First-principles data

rSCAN gives HfIrCu2 (space group P4/mmm, tetragonal) (keeping the HfIrRh2 lattice) a calculated band gap of 0.00 eV.
TM predicts that HfZr2Al (space group I4/mmm, tetragonal) has a density of states within about 0.2 eV of the Fermi energy of 0.824 states/eV per atom and a mean carrier speed at the Fermi energy of 3.245 10⁵ m/s.
MACE-MPA-0 (machine-learned potential) predicts that In2Ga3P3As2 (space group R3m, rhombohedral) has a compression modulus of 65 GPa.
TASK predicts that Zn3SSe2 (space group I-4m2) has a calculated band gap of 3.09 eV.
WC predicts that VPd2Cu (space group I4/mmm, tetragonal) (remark: doubtful: it includes the strain energy of another functional's geometry) has an E_f of -0.21 eV atom⁻¹.
r²SCAN gives KSnAs (space group P3m1, trigonal) a hole effective mass (harmonic mean over directions) of 0.382 m₀.
HSE06 predicts that PtPd3Mn4 (space group I4/mmm, tetragonal) ([100] axis strained uniaxially by -3.6%) has a calculated band gap of 0.00 eV.
DD-r2SCANH gives CaNiF6 (space group R-3, rhombohedral) ([1-100] axis strained uniaxially by +1.5%) a calculated band gap of 6.72 eV.
r2SCAN+rVV10 gives LaNiON (space group Pmmm, orthorhombic) a calculated band gap of 0.00 eV.
r²SCAN predicts that Zn2ZrO4 (space group Pbam, orthorhombic) (remark: without LO-TO splitting) has a highest optical phonon frequency at Γ of 684 1/cm.
HSE06+BSE gives BaZnO2 (space group P3121, trigonal) a n(589 nm) with excitonic effects of 2.058.
LDA gives güggenite (MgCu2O3) an E_f of -1.40 eV atom⁻¹.
HSE06 predicts that CaCuTeF (space group P4/nmm) (-0.75% biaxial strain in the (001) plane) has a calculated direct gap E_g,dir of 2.701 eV, an energy relative to the unstrained structure of 0.671 meV per atom and a half-trace of the in-plane stress tensor (compression negative) of -0.755 GPa.
BLYP gives CaPtGa6 (space group P4/mmm) a density of states within about 0.2 eV of the Fermi energy of 0.297 states/eV per atom.
GGA-PBEsol predicts that CaYPS (space group R3m, rhombohedral) has a compression modulus of 71 GPa.
PET-MAD-S 1.6 (machine-learned potential) gives Zr2Ga (space group I4/mcm) an E_f of -0.56 eV atom⁻¹. As measured, it has a formation enthalpy of -160 kJ/mol (give or take 0.022, by direct synthesis calorimetry).
r²SCAN predicts that BaCaBi2O4I2 (space group Amm2) (+2% biaxial strain in the (001) plane) has a cell length a of 5.888 Å, a b-axis length of 6.004 Å, a c-axis length of 13.65 Å, a theoretical density of 6.287 g/cc, a nearest-neighbor distance averaged over all atoms of 2.562 Å and a minimum first-shell distance around Bi of 2.220 Å.
HSE06 predicts that SrLaSi2 (space group Cmcm) has an E_f of -0.66 eV atom⁻¹.
HSE06 predicts that BeCdGe2Bi4 (space group I-4, tetragonal) has a density of states within about 0.2 eV of the Fermi energy of 0.044 states/eV per atom.
SevenNet-0 (machine-learned potential) gives Hf3VN (space group Pm-3m, cubic) a compression modulus of 164 GPa.
r²SCAN predicts that BaSrAg4S4 (space group C2/m, monoclinic) has an E_f of -1.07 eV atom⁻¹.
GGA-PBEsol predicts that In4GaAlN6 (space group P3m1, trigonal) (remark: doubtful: the gap is so narrow that the bands may be inverted) has an electron effective mass m* of 0.05 m₀.
BLYP gives LiO (space group P42/mnm, tetragonal) (+1.6% [100] uniaxial strain, lateral dimensions fixed) an energy relative to the unstrained structure of 0.126 meV per atom and a uniaxial stress (tension positive) of 0.904 GPa.
rVV10 predicts that BeMgSn2As4 (space group I-42m) has a softest optical mode frequency at q = 0 (negative if unstable) of 71.27 1/cm.
r²SCAN gives MgAl2Si2 (space group P-3m1, trigonal) (remark: doubtful) a phonon-limited basal-plane resistivity at room temperature of 81.99 μΩ cm, a c-axis resistivity due to electron-phonon scattering at room temperature of 63.57 μΩ cm, an e-ph coupling constant of 0.271 and an electron mean free path λ (300 K) of 10.36 nm.
GW (G₀W₀@r2SCAN) gives CsPbBr3 (space group R-3c) (+3% biaxial strain in the (0001) plane) a calculated band gap of 3.38 eV.
GGA-PBEsol predicts that Mg6HgO7 (space group R-3m, rhombohedral) (remark: doubtful: the cell is unstable against strain in DFT) has a second-order elastic constant C11 of 289.7 GPa, a second-order elastic constant C12 of 88.38 GPa, a second-order elastic constant C13 of 79.46 GPa, a second-order elastic constant C33 of 325.9 GPa and a second-order elastic constant C44 of -2259 GPa.
HSE06 gives ZnTe (space group P63mc) (at 1 GPa) a ΔV/V of -1.995 %.
r²SCAN predicts that SnPbSi2O8 (space group Cmmm) (remark: doubtful: two programs disagree under PBEsol) has a Tr(κ_L)/3 at room temperature of 10.60 W/(m K) and an average κ_L at room temperature (isotopically pure) of 10.72 W/(m K).
HSE06 predicts that MgMn2Au2Sn (space group Imm2) (remark: not the ground state; doubtful: it relaxed to a cell whose proportions differ from the given one's by over 8%) has a density of states within about 0.4 eV of the Fermi energy of 0.348 states/eV per atom, a spin polarisation of the electronic states near the Fermi level of -33.37 %, a maximum spin magnetic moment on a single atom of 4.523 μ_B and an E_mix (ref. MgMn4Sn and MgAu4Sn, both F-43m) of -894.0 meV per atom.
r²SCAN predicts that delafossite PdCoO2 (at p = 7.5 GPa) (remark: doubtful: two programs disagree under PBEsol) has an intraband plasma energy for polarisation parallel to the c axis of 0.243 eV and a ρ_0 × λ (∥ c) of 5895 10⁻¹⁶ Ω m². In experiments on PdCoO2 (R-3m), the plasma energy is 0.285 eV (along c, at room temperature, from a fit to reflectance spectra, on a single crystal).
r²SCAN predicts that Li2HfIn3 (space group P4/mmm, tetragonal) has a cell length a of 3.274 Å, a c-axis length of 10.93 Å, a theoretical density of 7.608 g/cc, a nearest-neighbor distance averaged over all atoms of 2.912 Å and a mean bond length at the In site for 8-fold coordination of 2.948 Å.